HSE06@PBE gives Sr2ZnMoO6 (strontium zinc molybdenum oxide) in I4/m a computed Eg of 4.23 eV. As measured, it has a band gap of 2.7 eV (powder, diffuse reflectance).

DFT (PBEsol) gives C15 NbCr2 in Fd-3m (+2.4% (001) biaxial strain, out-of-plane dimension fixed) a computed Eg of 0.00 eV.